{"compound": "H2Zn2O3", "space_group": "P-3m1", "method": "sX-LDA", "calculated minimum direct energy gap [eV]": 3.922}
{"compound": "Ta2Nb2Ir5", "space_group": "Immm", "method": "HSE", "formation enthalpy [eV/atom]": -0.70}
{"compound": "ReWMo2Se8", "space_group": "Imm2", "method": "r2SCAN+D3(BJ)", "cell volume per atom [Å^3/atom]": 20.4}
{"compound": "Mg4Nb2O9", "space_group": "P321", "system": "P321 chemical order, 8% hetero-pairs", "measured": "Mg4Nb2O9 (P-3c1): volume 10.79 Å³/atom (diffraction)", "method": "MACE-MPA-0 (machine-learned potential)", "cell volume per atom [Å^3/atom]": 11.3}
{"compound": "AgBC4N4", "space_group": "P-43m", "system": "+1.6% biaxial strain in the (001) plane", "method": "PET-OMat-S (machine-learned potential)", "cell volume per atom [Å^3/atom]": 19.2}
{"compound": "FeGaO4", "space_group": "I41md", "system": "+1.6% (001) biaxial strain, out-of-plane dimension fixed", "method": "CHGNet 0.3.0 (machine-learned potential)", "E_strain [meV per atom]": 3.533, "average in-plane stress (tensile positive) [GPa]": 3.282}
{"compound": "MnCo3Al2", "space_group": "P4/mmm", "method": "LDA", "magnetic moment per atom [μB/atom]": 0.69}
{"compound": "Ta4Mo3Ir", "space_group": "Pmmm", "system": "+1.6% biaxial strain parallel to (001)", "method": "OFR2", "cell volume per atom [Å^3/atom]": 16.6}
{"compound": "SiTe", "space_group": "Cmc21", "system": "uniaxially strained by +1.5% along [001], zero transverse strain", "method": "GLLB-SC", "CBM effective mass [m_e]": 0.25}
{"compound": "InMgTiCl6", "space_group": "P312", "method": "HSE", "largest atomic spin magnetic moment [μ_B]": 0.893}
{"compound": "Ga3Se2S", "space_group": "P3m1", "system": "P = 2 GPa", "method": "HSE06+D3", "calculated minimum direct energy gap [eV]": 1.944}
{"compound": "Ca2MnI6", "space_group": "P-31m", "method": "r2SCAN+rVV10", "C44 [GPa]": 4.73, "largest atomic spin magnetic moment [μ_B]": 4.486, "Voigt-Reuss-Hill Poisson ratio ν_VRH": 0.251}
{"compound": "GaB2N2As", "space_group": "Fmm2", "method": "LAK", "remark": "doubtful: it includes the strain energy of another functional's geometry", "formation enthalpy [eV/atom]": -0.35}
{"compound": "Pd4Cu3Sn2", "space_group": "C2/m", "system": "-2% biaxial strain parallel to (100)", "method": "HISS", "calculated energy band gap [eV]": 0.00}
{"compound": "alpha-SnSe", "measured": "shear modulus 16 GPa (α), Young's modulus 39 GPa (α), Poisson's ratio 0.37 (ultrasonic pulse echo)", "method": "rev-vdW-DF2", "GH [GPa]": 18.35, "E_Hill [GPa]": 45.64, "Voigt-Reuss-Hill Poisson ratio ν_VRH": 0.243}
{"compound": "β-Zn2V2O7", "space_group": "C2/m", "system": "-4.5% biaxial strain parallel to (001)", "method": "r²SCAN", "E_strain [meV per atom]": 22.34, "average in-plane stress (tensile positive) [GPa]": -6.931}